Computed values

We ran r²SCAN+SOC on a Ge-for-Sn substitution (site 3 of 3) in Mg6Sn5Bi (space group C2/m) (1 of 10 replaced) and found that its energy of substitution is 0.20 eV.
When the (110) surface of Nb5Te4 (space group I4/m) (14.5 Å film) is calculated with SOGGA, the computed energy band gap is 0.00 eV.
When K2MgH3F (space group Immm) is calculated with HISS, the conduction-band effective mass is 0.53 m₀.
When a Sb-for-Te substitution in Hg2Zn2Se3Te (space group R3m) (1 of 4 replaced) is calculated with LDA (remark: doubtful: the moment doesn't fit the electron count, so bands are partly filled on this k-mesh), the total magnetic moment per cell is 0.670 μB and the largest on-site spin moment is 0.218 μB.
When RuGeSi (space group P4/nmm) is calculated with PBEsol, the volume per atom is 15.0 Å³ per atom.
When the (100) surface of LaMn2SiN (space group Cmcm) (5.7 Å film) is calculated with r²SCAN (remark: not the ground state), the electronic DOS in a window of about ±0.2 eV centered on the Fermi energy is 0.507 states/eV per atom, the spin polarisation of the electronic states near the Fermi level is -10.27 % and the largest on-site spin moment is 3.183 μB.
We ran SevenNet-l3i5 (machine-learned potential) on neutral Rb on the Cs site in CsRbHgTe (space group F-43m) (supercell size: 32 atoms, reference: pure elements) and found that its energy of formation is 0.02 eV.
When Sr2CuGaO3S (space group P4/nmm) is calculated with PBEsol, the computed max. energy gap near E_F is 0.781 eV and the computed energy separation between the highest filled and lowest empty states is 0.781 eV. Measurements on it find a band gap of 2.43 eV (powder, diffuse reflectance).
We ran r²SCAN on the (10-11) surface of Pt2Sn5 (space group R-3m) (7.8 Å film) and found that its work function Φ is 4.32 eV.
We ran LDA on the MgInSnBi(110) surface (space group P4mm) (7.3 Å thick film) and found that its electronic DOS in a window of about ±0.2 eV centered on the Fermi energy is 0.545 states/eV per atom.
When a Ga-for-Pt substitution in Sc4PtAu2Zn (space group R-3m) (1 of 4 replaced) is calculated with LDA (remark: doubtful: it includes the strain energy of another functional's geometry), the energy of substitution is 1.31 eV.
We ran rVV10 on a Se-for-Te substitution (site 4 of 4) in HfSnTe4 (space group Cmc21) (1 of 24 replaced) and found that its computed energy separation between the highest filled and lowest empty states is 0.130 eV.
When a neutral vacant Ni site (site 2 of 3) in TaNi7 (space group P-6m2) (Ta-rich case, periodic cell with 24 atoms) is calculated with HSE06 (remark: doubtful: it includes the strain energy of another functional's geometry), the energy of formation is 1.39 eV.
When the HfZrCTe(11-20) surface (space group P-3m1) (5.2 Å thick film) is calculated with HSE06, the work function Φ is 3.85 eV.
We ran PBEsol on neutral P on the As site (site 1 of 3) in Ga6PAs5 (space group R3) (supercell size: 24 atoms, reference: pure elements) and found that its energy of formation is -0.14 eV.
We ran PET-OMAD-S (machine-learned potential) on a neutral vacant Sb site (site 1 of 2) in scandium antimonide (ScSb) (space group P63/mmc) (Sb-rich case, periodic cell with 32 atoms) and found that its energy of formation is 3.18 eV.
We ran r²SCAN on a Zn-for-Pd substitution (site 1 of 5) in MgHf3Pd12 (space group P4/mmm) (1 of 24 replaced) and found that its unit cell dimension a is 3.987 Å, its cell parameter along the c axis is 15.64 Å, its average bond length at the dopant site (12 nearest neighbors) is 2.768 Å and its lattice volume change on a per-atom basis is -0.711 %.
We ran SevenNet-0 (machine-learned potential) on a neutral F vacancy in Rb2NaRuF6 (space group Fm-3m) (30-atom cell, from the pure elements) and found that its energy of formation is 4.17 eV.
We ran HSE06 on the (10-10) surface of Al5Si (space group P-62m) (4.2 Å film) and found that its work function Φ is 4.15 eV.
We ran PET-OMAD-S (machine-learned potential) on a Hg-for-Au substitution in Mg2PdAu4Zn (space group P4/mmm) (1 of 16 replaced) (remark: doubtful: it relaxed to a cell whose proportions differ from the given one's by over 8%) and found that its energy of substitution is 0.45 eV.
We ran vdW-DF2 on the (001) surface of NaLiTe (space group Pnma) (8.3 Å film) (remark: doubtful: it includes the strain energy of another functional's geometry) and found that its surface energy is 0.39 J m⁻².
We ran r²SCAN+SOC on the MgSc2In(110) surface (space group Pmmm) (7.7 Å thick film) and found that its work function Φ is 3.98 eV.
We ran r²SCAN on the (100) surface of Pt2Sn (space group I4/mmm) (3.9 Å film) and found that its work function Φ is 4.87 eV.
We ran EAM (force field) on the WPt5(010) surface (space group Cmmm) (5.9 Å thick film) and found that its surface energy is 1.91 J m⁻².
When a Hf-for-Re substitution in ReSTe (space group I-4m2) (1 of 8 replaced) is calculated with r²SCAN, the cell parameter along the c axis is 10.31 Å, the average bond length at the dopant site (3 nearest neighbors) is 2.421 Å and the lattice volume change on a per-atom basis is 2.607 %.
We ran PBEsol+DMFT on a Mn-for-Nb substitution in Heusler NbRu2Al (1 of 8 replaced) and found that its highest long-lived on-site d-electron moment in the paramagnetic (PM) phase is 2.971 μB and its maximum instantaneous local moment of a d shell is 3.276 μB.
When Ta substituting for Zr (6-fold site) in Sc2Zr3C4 (space group C2/m) (1 in 9) is calculated with HSE06, the energy of substitution is -0.22 eV.
We ran HSE06 on a neutral native Lu interstitial in Lu3AlO6 (space group R-3) (cell size N_atoms = 40) and found that its computed max. energy gap near E_F is 3.617 eV, its computed energy separation between the highest filled and lowest empty states is 1.825 eV, its total magnetic moment per cell is 1 μB and its largest on-site spin moment is 0.119 μB.
When the NiAl6(11-20) surface (space group R-3) (11.0 Å thick film) is calculated with EAM (force field), the surface energy is 1.15 J m⁻².
When an Al-for-Ni substitution (next to 4 Co, 4 Ir and 4 Ni) in MoIrCo3Ni3 (space group P-4m2) (1 of 12 replaced) is calculated with PET-OMat-S (machine-learned potential), the energy of substitution is -1.45 eV.
When the PtGaSi(100) surface (space group P4/nmm) (10.3 Å thick film) is calculated with LDA, the work function Φ is 4.93 eV.
We ran SOGGA on the CoCuSn4(11-20) surface (space group R-3m) (8.8 Å thick film) (remark: doubtful) and found that its electronic DOS in a window of about ±0.2 eV centered on the Fermi energy is 0.425 states/eV per atom.